DFT results

1. SnO (tin monoxide) [Cmce]: r²SCAN (remark: doubtful: it includes the strain energy of another functional's geometry) formation energy -1.20 eV atom⁻¹; vs experiment: SnO (P4/nmm): formation enthalpy -70 kcal/mol, or -1.52 eV/atom
2. BiGeSbTe4 [I-4m2]: GGA-PBEsol formation energy -0.03 eV atom⁻¹
3. intermetallic MoRe [Pm-3m]: PW91 (remark: doubtful: it includes the strain energy of another functional's geometry) formation energy 0.10 eV atom⁻¹
4. Ga3P2N [Cmc21]: GGA-PBEsol formation energy -0.38 eV atom⁻¹
5. Sr2MnCoO6 (strontium manganese cobalt oxide) [P4/mmm]: GGA-PBE (remark: doubtful: it includes the strain energy of another functional's geometry) formation energy -2.16 eV atom⁻¹
6. TaSnTe4 (tantalum tin telluride) [P3m1]: GGA-PBEsol (remark: doubtful: it includes the strain energy of another functional's geometry) formation energy -0.14 eV atom⁻¹
7. ClH2LiO [Cmcm]: SCAN (remark: doubtful: it includes the strain energy of another functional's geometry) formation energy -1.50 eV atom⁻¹; vs experiment: formation enthalpy -712.5 kJ/mol (powder, 298.15 K, National Bureau of Standards evaluation of thermochemical measurements)
8. ZrO2 [P42/nmc]: GGA-PBEsol formation energy -3.54 eV atom⁻¹; vs experiment: ZrO2 (P21/c): formation enthalpy -1101 kJ/mol (at 298.15 K)
9. L12 Pt3Ti [Pm-3m]: GGA-PBEsol formation energy -0.88 eV atom⁻¹
10. Y2TiAlO6 (yttrium titanium aluminum oxide) [P4/mmm]: r²SCAN (remark: doubtful: it includes the strain energy of another functional's geometry) formation energy -3.36 eV atom⁻¹
11. SnSi2 (tin silicide) [I4/mmm]: PET-OMat-S (machine-learned potential) formation energy 0.39 eV atom⁻¹
12. intermetallic RhCoAl2 [P4/mmm]: PET-OMat-S (machine-learned potential) formation energy -0.81 eV atom⁻¹
13. MoNbSeTe3 [P3m1]: rev-vdW-DF2 formation energy -0.45 eV atom⁻¹
14. Ti2WMoS8 (titanium tungsten molybdenum sulfide) [P3m1]: PBE+D3(BJ) formation energy -1.12 eV atom⁻¹
15. ZnSiN2 (zinc silicon nitride) [R3m]: GGA-PBE (remark: doubtful: it includes the strain energy of another functional's geometry) formation energy -0.41 eV atom⁻¹
16. SrRuO3 (SRO) [Imma]: vdW-DF-cx (remark: doubtful: it includes the strain energy of another functional's geometry) formation energy -2.06 eV atom⁻¹